Formula  Space group  System  Method  Remark  Result  measured
solid Zr(C16H34N2O2)(OiPr)2 (C16H34N2O2 has SMILES CN(CCN(C)CC([O-])C(C)(C)C)CC([O-])C(C)(C)C)  -  molecular crystal, P-1 symmetry, primitive-cell Z = 2, hypothetical structure with the Ti analogue as template  rev-vdW-DF2  this method missed its lab check on differences between like compounds; this functional's sublimation energies depend on the pseudopotentials  magnitude of the static lattice energy (vibrations neglected) 138.6 kJ/mol; enthalpy of sublimation at 298 K, estimated as the static sublimation energy minus 2RT 133.6 kJ/mol; energy required to separate the crystal into isolated molecules frozen at their crystal geometry 146.7 kJ/mol; molecular relaxation energy (gas-phase minimum minus isolated molecule at its crystal geometry) -8.1 kJ/mol  -
atomic H adsorbed on fluorinated MgO(111), with 13.1 bridging F per nm²  -  surface coverage 1.09 /nm²  r2SCAN+rVV10  -  surface deformation energy 0.00 eV; interaction energy between the distorted adsorbate and distorted surface -0.05 eV; nonlocal dispersion contribution to the adsorption energy -0.03 eV; change in zero-point vibrational energy on adsorption 0.02 eV; highest normal-mode wavenumber of the adsorbate in the harmonic approximation 208 1/cm  -
amorphous InGaZnO4 with 6.9 OH groups/nm²  -  surface Zn atom (bonded to 3 O, and to O of the adsorbate; 3.4 Å below the adsorbate-free surface's top heavy atom) beside the adsorbed product of the step O-Zr(NEtMe)3* + H2O → O-Zr(NEtMe)2(OH)* + HNEtMe (earlier: Zr(NEtMe)4 binds at O-H and loses NEtMe as HNEtMe), at a coverage of 0.86/nm²  r2SCAN ΔSCF on r2SCAN+rVV10 geometries  its lab check passed, but had no case like this; one small patch, and a learned potential made the glass; the surface is metastable, as it has a lower form; the product may have lower forms  ΔE_B(Zn 2p3/2) relative to the substrate line 0.02 eV; Zn 2p3/2 initial-state shift vs. the substrate line -0.06 eV; Zn 2p3/2 XPS shift due to final-state effects, measured from the substrate's own peak 0.08 eV  -
gas-phase dissociation GaMeBr2 → GaMeBr + Br  -  -  ωB97M-V//ωB97X-D3(BJ)  not checked against measurements  bond dissociation energy at 0 K 3.69 eV  -
gaseous COBr2⁺  -  doublet, in loosely held pieces, cation of: carbonyl bromide  ωB97X-D3(BJ)  -  distance between C and O 1.118 Å; minimum interatomic separation between C and Br 1.733 Å  -
intermediate minimum on the potential energy surface for the gas-phase ligand exchange Zn(C2H5)2 + Al(CH3)3 → Zn(C2H5)(CH3) + Al(C2H5)(CH3)2  -  singlet, both breaking and forming bonds present, off the reaction path  ωB97X-D3(BJ)  -  Al–C distance (bond formed in the reaction) 2.12 Å; bond order (Mayer) of the Al–C bond formed on going from reactants to products 0.56  -
the gas-phase dissociative electron attachment e⁻ + Mo(NtBu)2(NMe2) → Mo(NtBu)(NMe2) + NtBu⁻  -  -  B2GP-PLYP-D3(BJ)//ωB97X-D3(BJ)  not checked against measurements  thermochemical threshold at 0 K 5.04 eV  -
amorphous In-Ga-Zn oxide (In:Ga:Zn = 1:3:2)  -  O atom (bonded to 3 Ga; 2.68 Å from the defect) at an O vacancy holding two H (charge 0; as two H on metals; the missing O was bonded to 1 In, 1 Ga and 2 Zn; nearest metals Zn at 1.7 Å, Ga at 1.9 Å, Zn at 2.3 Å, In at 2.4 Å and Zn at 3.5 Å)  r2SCAN  not checked against measurements; a learned potential made the glass; with the core hole its sign may differ  initial-state contribution to the O 1s binding energy shift from the average over O atoms in the defect-free film 0.84 eV; O 1s binding energy shift without final-state effects, relative to the same atom in the absence of the defect -0.19 eV  -
Ru(0001)-p(2×2)-O (θ = 1/4, hcp sites)  -  surface Ru atom (bonded to 9 Ru, and to C of the adsorbate; 1.1 Å below the adsorbate-free surface's top heavy atom) beside reacted COS (split into CO (on Ru) and S (on Ru)), at a coverage of 0.99/nm²  r2SCAN on r2SCAN+rVV10 geometries  other products may be lower  ground-state q_Bader(Ru) 0.11 e; Bader charge on core-ionised Ru, counting the hole's positive charge -0.20 e  -
gaseous MnI2  -  name: manganese diiodide  ωB97M-V without VV10//ωB97X-D3(BJ)  not checked against measurements  mean static electronic polarizability volume α′ 15.1 Å3  -
TiN(100) (bare) versus OH-terminated a-SiO2 at 4.1 per nm²  -  initial uptake of tricarbonyl(trimethylenemethane)ruthenium after the inhibitor butylamine (100 Pa; a full layer wherever it stays), partial pressure of the precursor: 10 Pa  transition-state theory on optB88-vdW//r2SCAN+rVV10 (no better than guessing on published processes)  r2SCAN+rVV10 missed its lab check on sticking probabilities; first steps on ideal surfaces, not a film's selectivity; one patch of a glass that a learned potential made; the limits are for a further step that takes 1 s or no time; the reference surface relaxed to a lower form; the slab has a lower form; this approach missed its lab check on selectivity; uptake on TiN(100) may be too low  log₁₀ of uptake rate on TiN(100) over SiO2 (lower limit, 250 °C) -35.7; log₁₀ of uptake rate on TiN(100) over SiO2 (lower limit, 350 °C) -30.1; log10 of the TiN(100)/SiO2 uptake rate ratio, upper limit, at 250 °C -33.5; log10 of the TiN(100)/SiO2 uptake rate ratio, upper limit, at 350 °C -26.2  -
am-In2O3  -  O atom (of a hydroxyl; neighbours In at 2.18 Å (which has 5 O), In at 2.19 Å (5 O), In at 2.29 Å (7 O); H at 1.001 Å; 1.0 Å from the defect) at interstitial H (charge +1; as a hydroxyl; nearest metals In at 2.5 Å, In at 2.5 Å, In at 2.7 Å, In at 2.8 Å and In at 2.9 Å)  LAK ΔSCF on r2SCAN geometries  a learned potential made the glass; without the cell's charged background, about 0.2 eV higher per unit of positive charge  oxygen 1s core-level binding energy minus its mean value in the film without defects 1.54 eV  -
the reaction SiH2OCH(CH3)2* → SiHOCH(CH3)2* + H* on Si-terminated C49-TiSi2(021) (axes a < c < b)  -  -  RPBE//rev-vdW-DF2  not checked against measurements; the surface itself rearranges  energy of reaction with all species adsorbed separately 0.27 eV  -
4H-SiC  -  arsenic–oxygen defect pair (As_Si–O_i), 4H polytype, charge -1, on the Si site with 4 C at 1.88 to 1.89 Å, atom: O with 3 Si at 1.73 to 1.74 Å, part of the defect  PBEsol ΔSCF on r2SCAN geometries  such values missed their lab check  O 1s core-level shift with respect to O_C in the +2 charge state -4.66 eV  -
amorphous SiO2 with 4.1 OH/nm²  -  reaction O-[C8H11O2Si]* + MoO2Cl2 → O-MoOCl2(O[C8H11O2Si])* at a full inhibitor layer of trimethoxy(phenyl)silane (bound by SiPh(OMe)3 + H* → SiC8H11O2* + CH4O; 2.1 per nm²), less one molecule per cell,, A = 1.45 nm², P = 10 Pa  transition-state theory on r2SCAN+rVV10  not checked against measurements; one patch of a glass that a learned potential made; the reference layer relaxed to a lower form; the slab has a lower form; with estimated vibrations  log10 of the prefactor of the reaction from the adsorbed state in s⁻¹ at 400 °C 13.2; common logarithm of the forward reaction rate coefficient (per second, from the adsorbed state) at 400 °C -0.5  -
OsAl  Pm-3m  osmium vacancy (V_Os)  RPBE + defect scattering theory  not checked against measurements; spin-orbit coupling would change it  residual resistivity per atomic percent in the dilute limit 7.25 μΩ cm per at.%  -
O(2×1)/Mo(110) with threefold-hollow adsorption at θ_O = 0.5  -  O atom (in C5O5W; bonded to C, and to Mo of the surface) of reacted W(CO)6 (split into C5O5W (on Mo and O) and CO (on Mo)), at a coverage of 0.89/nm²  PBEsol ΔSCF on r2SCAN+rVV10 geometries  its lab check passed, but had no case like this; other products may be lower  BE(O 1s) relative to the Fermi edge with single-line experimental calibration 532.36 eV  -
Te-doped Cu Σ5 (210)[001] symmetric tilt grain boundary (fcc)  -  solute swapped for a Cu atom 2.6 Å from the plane of the boundary, one per 0.86 nm² of boundary area  r2SCAN  this method missed its lab check  E_seg vs. substitutional solute in bulk Cu (E_seg < 0: segregation favored) -0.19 eV  -
LiPdAl2  Fm-3m  r2SCAN structure  r2SCAN with spin–orbit coupling + Boltzmann transport with a constant relaxation time  the same calculation in r2SCAN missed its lab check on Hall coefficients for a constant mean free path  low-field Hall coefficient R_0 at T = 295 K 1.68 ×10⁻¹⁰ m³/C  -
the gas-phase reaction SiH2Me2 + NH3 → SiH2Me(NH2) + CH4  -  -  transition-state theory on ωB97M(2)//PBE0-D3(BJ)  not checked against measurements; the barrier from the reactants' complex may be much higher  lg(k′/s⁻¹) at 200 °C and 100 Pa coreactant partial pressure, pseudo-first-order -20.6; lg(k′/s⁻¹) at 300 °C and 100 Pa coreactant partial pressure, pseudo-first-order -16.4; lg(k′/s⁻¹) at 400 °C and 100 Pa coreactant partial pressure, pseudo-first-order -13.5  -
TiN(111) with 1 ML O on the next N sites, H on 1/3 of the O, and adsorbed MoOCl4  -  molecular adsorbate, areal density 1.08 nm⁻²  r2SCAN+rVV10  an idealized termination; a bond of the surface opens  shortest interfacial Cl-Ti bond, adsorbate Cl to substrate Ti 2.39 Å; shortest interfacial O-Ti bond, adsorbate O to substrate Ti 1.91 Å; O-H(surf)···O hydrogen bond length (shortest, H···O) 1.61 Å; largest change in Mo–Cl bond distance upon adsorption 0.321 Å; largest change in Mo–O bond distance upon adsorption 0.214 Å  -
tetragonal MoSi2  -  -  RPBE//rev-vdW-DF2  -  formation energy per atom -0.47 eV per atom  formation enthalpy -132 kJ/mol (298 K, Knudsen effusion)
organosilicate glass (SiCOH) with 25% of its bridges as Si-CH2-Si (Si32C16O48H32 model)  -  reaction Si-O + HF → Si-F + H-O of one molecule with one Si-O bond, reactant complex, for one Si–O bond (1.62 Å, Si–O–Si angle 127°) chosen for a low-lying TS, with 3 O and 1 C around the attacked Si and 2 Si around the leaving O  r2SCAN+rVV10  the glass is a bond-switching model  distance of the departing oxygen atom from the attacked silicon atom 1.62 Å; r(Si_attacked–F_molecule) 3.30 Å; interatomic distance between the reacting molecule's F and the migrating H 0.95 Å; distance d(O–H) between the leaving and transferred atoms 2.45 Å  -
reaction Mo(NH3)(Cp)* → Mo(Cp)* + NH3* on Mo/N-terminated β-Mo2N(001)  -  -  r2SCAN+rVV10//rev-vdW-DF2  this method puts whole depositions too far uphill; the program warned about an electronic state  energy of reaction with all species adsorbed separately -0.77 eV  -